When MgO (Fm-3m) is measured, the band gap is 7.77 eV. According to DD-r2SCANH, rock-salt MgO has a calculated widest gap near the Fermi level of 8.504 eV and a calculated gap between filled and empty levels of 8.504 eV.

Experimentally, LuVO4 (I41/amd) has an optical gap of 3.76 eV (at an unstated temperature, by optical absorption, on a single crystal). At the MGGAC level, substitutional Ag on the vanadium site in zircon LuVO₄ (with 25% silver) shows a calculated widest gap near the Fermi level of 2.556 eV and a calculated gap between filled and empty levels of 0.552 eV.

According to DFT-PBEsol, a neutral Sn-on-Zr antisite in a sheet of ZrSnS₄ (36 atoms per supercell) has a calculated widest gap near the Fermi level of 1.084 eV and a calculated gap between filled and empty levels of 1.084 eV.

As measured, AgCd2GaS4 (Pmn21) has an optical gap of 2.15 eV (orthorhombic, 300 K). At the RS-DDH level, AgCd2GaS4 (Pmn21) shows a calculated widest gap near the Fermi level of 2.399 eV and a calculated gap between filled and empty levels of 2.399 eV.

As measured, undoped In2Ge2O7 (C2/m) has a band gap of 4.43 eV. At the HSE12 level, substitutional Ta on the In site in monoclinic In₂Ge₂O₇ (with 25% tantalum) shows a calculated widest gap near the Fermi level of 3.296 eV and a calculated gap between filled and empty levels of 1.212 eV.

At the r2SCANh level, Ge2SeTe (R3m) shows a calculated widest gap near the Fermi level of 0.963 eV and a calculated gap between filled and empty levels of 0.963 eV.

According to DFT-r2SCAN, a neutral Pb-on-Ti antisite in orthorhombic BaPbTi₂O₆ (Amm2) (30 atoms per supercell) has a calculated widest gap near the Fermi level of 2.428 eV and a calculated gap between filled and empty levels of 2.428 eV.

Measurements on undoped SiO2 (phase not stated) find a band gap of 9.0 eV (indirect). According to HISS, substitutional Ge on the O site in β-cristobalite SiO₂ (I4̄2d) (1 out of 16) has a calculated widest gap near the Fermi level of 2.613 eV and a calculated gap between filled and empty levels of 2.428 eV.

At the DD-RSH-CAM level, monoclinic Y₂Sc₃GaN₆ (C2/m) shows a calculated widest gap near the Fermi level of 1.487 eV and a calculated gap between filled and empty levels of 1.487 eV.

In experiments on undoped ZnIn2Se4 (defect chalcopyrite, I-4), the band gap is 1.82 eV (photoelectric). According to r2SCAN+rVV10, substitutional Te on the Se site in tetragonal ZnIn₂Se₄ (P4̄2m) (1 out of 16) has a calculated widest gap near the Fermi level of 1.217 eV and a calculated gap between filled and empty levels of 1.217 eV.

According to GW (G₀W₀@r2SCAN), a neutral Ge-on-Si antisite in tetragonal SnGeSi₄N₈ (I4̄) (28 atoms per supercell) has a calculated widest gap near the Fermi level of 4.503 eV and a calculated gap between filled and empty levels of 4.503 eV.

According to DFT-r2SCAN, substitutional Cu on the Cd site in tetragonal CdIn₂O₄ (I4₁/amd) (1 out of 4) has a calculated widest gap near the Fermi level of 0.350 eV and a calculated gap between filled and empty levels of 0.350 eV.

According to DFT-r2SCAN, a neutral S vacancy defect (next to 1 Hg and 3 Zn) in rhombohedral CdHg₂ZnS₄ (R3m) (32 atoms per supercell) has a calculated widest gap near the Fermi level of 0.967 eV and a calculated gap between filled and empty levels of 0.967 eV.

At the DFT-HSE06 level, substitutional Hf on the Ta site in orthorhombic CsB₂TaO₆ (Pmn2₁) (1 out of 4) shows a calculated widest gap near the Fermi level of 3.407 eV, a calculated gap between filled and empty levels of 2.041 eV, a net spin moment of the cell of 1 μB and a largest spin moment on one atom of 0.815 μB.

Experiment gives CdSe (P63mc) a band gap of 1.74 eV (hexagonal). At the DFT-HSE06 level, wurtzite CdSe (P6₃mc) shows a calculated widest gap near the Fermi level of 1.564 eV and a calculated gap between filled and empty levels of 1.564 eV.

At the DFT-HSE06 level, a neutral P vacancy defect (site 2 of 5) in monoclinic AlB₅P₅As (Pm) (24 atoms per supercell) (remark: doubtful: the cell, or its vacuum, may be too small for this result) shows a calculated widest gap near the Fermi level of 0.521 eV.

According to DD-r2SCANH, substitutional Zn on the Cd site (next to 3 O) in monoclinic Cd₃O₂S (Cc) (1 out of 18) has a calculated widest gap near the Fermi level of 1.456 eV and a calculated gap between filled and empty levels of 1.456 eV.

According to optB88-vdW, substitutional Ge on the P site in tetragonal Ag₂CuPSe₄ (I4̄) (1 out of 5) has a calculated widest gap near the Fermi level of 0.295 eV and a calculated gap between filled and empty levels of 0.000 eV.

At the DD-r2SCANH+SOC level, In5GaSe3S3 (P3m1) shows a calculated widest gap near the Fermi level of 1.808 eV and a calculated gap between filled and empty levels of 1.808 eV.

According to DSH, tetragonal In₃Al₂AsSb₄ (I4̄m2) has a calculated widest gap near the Fermi level of 0.776 eV and a calculated gap between filled and empty levels of 0.776 eV.

At the PBE0 level, Al substituting for Ga (site 6 of 7) in InGa7PSb7 (Cm) (1 in 14) shows a calculated widest gap near the Fermi level of 1.443 eV and a calculated gap between filled and empty levels of 1.443 eV.

According to DFT-HSE06, As substituting for N in pyrite-type GeN2 (Pa-3) (1 in 16) has a calculated widest gap near the Fermi level of 2.454 eV and a calculated gap between filled and empty levels of 2.454 eV.

According to DFT (LDA), monoclinic Na₂YBiTe₄ (P2/m) has a calculated widest gap near the Fermi level of 1.277 eV and a calculated gap between filled and empty levels of 1.277 eV.

According to DFT-HSE06, substitutional Cu on the Mg site (site 2 of 3) in monoclinic Mg₃CdZn₄S₈ (Cm) (1 out of 6) has a calculated widest gap near the Fermi level of 1.970 eV, a calculated gap between filled and empty levels of 1.014 eV, a net spin moment of the cell of 1 μB and a largest spin moment on one atom of 0.573 μB.

According to MS-B86bl, tetragonal Mg₃SnSe₄ (I4̄2m) has a calculated widest gap near the Fermi level of 1.310 eV and a calculated gap between filled and empty levels of 1.310 eV.

Measurements on CdTe (zincblende, F-43m) find a band gap of 1.56 eV (300 K). According to PBEsol0, orthorhombic CdTe (Pmmn) has a calculated widest gap near the Fermi level of 2.064 eV and a calculated gap between filled and empty levels of 2.064 eV.

According to GW (G₀W₀@PBEsol), monoclinic KH₃O₂ (P2₁/c) has a calculated widest gap near the Fermi level of 7.176 eV and a calculated gap between filled and empty levels of 7.176 eV.

At the PBE0 level, rhombohedral CdAlBiTe (R3m) shows a calculated widest gap near the Fermi level of 1.149 eV and a calculated gap between filled and empty levels of 1.149 eV.

According to DFT-HSE06, substitutional Re on the Mn site in triclinic MnI₄ (P1̄) (1 out of 6) (remark: doubtful: the run may have ended in a false, metastable or unconverged electronic or spin state) has a calculated widest gap near the Fermi level of 0.212 eV, a calculated gap between filled and empty levels of 0.212 eV, a net spin moment of the cell of 16 μB and a largest spin moment on one atom of 4.112 μB.

At the LC-ωPBE level, Os substituting for Ru in BaRuO4F (C2/m) (1 in 4) (remark: doubtful) shows a calculated widest gap near the Fermi level of 6.546 eV and a calculated gap between filled and empty levels of 6.546 eV.

At the r2SCAN+rVV10 level, monoclinic Ba₂CoSi₂O₇ shows a calculated widest gap near the Fermi level of 2.079 eV and a calculated gap between filled and empty levels of 2.079 eV.

According to HSEsol, a neutral Pd vacancy in BaPdTe (P63/mmc) (24-atom cell) has a calculated widest gap near the Fermi level of 0.766 eV and a calculated gap between filled and empty levels of 0.766 eV.